Computed values

A (100)-oriented surface of ordered Mg0.4Cd0.6Te0.2S0.8 (I-4m2, tetragonal) was studied in r2SCAN, where its specific surface energy equals 0.46 J/m².
sodium tetrafluoroaurate(III) (I4/mcm, tetragonal) was studied in PBE0, where its formation enthalpy equals -1.79 eV per atom.
Within r2SCAN, Cu2SSe2Zr (C2/m, monoclinic) is found to have a κL along a at 300 K (BTE, r2SCAN) of 1.55 W/m-K, a lattice contribution to the thermal conductivity along b at 300 K (Boltzmann transport, r2SCAN meta-GGA) of 2.07 W/m-K, a lattice thermal conductivity along the c axis at 300 K (BTE, r2SCAN) of 1.14 W/m-K, a phonon mean free path at 50% cumulative lattice thermal conductivity at 300 K (BTE, r2SCAN) of 36.8 nm, an isotopically pure average lattice thermal conductivity at 300 K (r2SCAN, BTE) of 1.62 W/m-K and a τ_4ph⁻¹/τ_tot⁻¹ for heat-carrying modes (r2SCAN-BTE, T = 300 K) of 14.3 %.
double perovskite CaO6Sr2Te was studied in r2SCANh, where its V/N equals 13.8 Å3/atom. When it is measured, the volume is 13.91 Å³/atom (diffraction).
AgCd3InS5 (P1, triclinic) was studied in r2SCAN, where its V/N equals 25.1 Å3/atom.
Be3Te4Zn (P-43m, cubic) was studied in HSE06, where its calculated smallest valence-to-conduction band separation at the same k-point equals 2.64 eV, its ρ_calc equals 5.22 g/cm^3 and its signed distance to the hull of all other phases (positive above) equals 23 meV/atom.
KScSe2 (R-3m, rhombohedral) was studied in r2SCAN, where its net spin moment equals 0.00 Bohr magnetons per atom.
MnO6Sm2Ti (P21/c, monoclinic) was studied in Boltzmann equation in r2SCAN+U (remark: without scattering by spins), where its κL,max/κL,min at 300 K from the r²SCAN+U phonon BTE equals 1.06, its r2SCAN+U BTE phonon thermal conductivity κph in the direction of poorest heat conduction at 300 K equals 3.71 W/m-K, its average lattice thermal conductivity at 300 K from the Boltzmann transport equation with r2SCAN+U equals 3.80 W/m-K and its κl,avg at T = 300 K and grain size d = 50 nm from r²SCAN+U equals 2.2 W/m-K.
Within r2SCANh, lead(II) tellurite (P41, tetragonal) (remark: without LO-TO splitting) is found to have a highest optical phonon frequency at Γ of 767 1/cm.
ordered Hg0.5Zn0.5Se0.5S0.5 (R3m, rhombohedral) was studied in AMSET without the carriers' screening of phonons (r2SCAN's bands fitted to HSE06's, with spin-orbit coupling), where its fraction of hole scattering due to polar phonons in the pure crystal at 600 K equals 94 %, its AMSET p-type PF_best/PF_worst at 600 K and the optimal doping for the best axis equals 1.1, its (S²σ)_max for hole doping along the highest-PF axis (AMSET, T = 600 K) equals 15.0 μW/(cm K²), its electrical conductivity σ computed with AMSET for 10¹⁹ cm⁻³ hole doping at 600 K equals 17 S/cm and its μh (p = 10¹⁹ cm⁻³, 600 K, AMSET) equals 10 cm² V⁻¹ s⁻¹.
AgHf4N3 (R-3m) was studied in r2SCAN, where its V/N equals 13.8 Å3/atom.
A (210)-oriented surface of Cd4MnTe5 (I-4, tetragonal) was studied in r2SCAN, where its ionization potential (IP) equals 5.55 eV.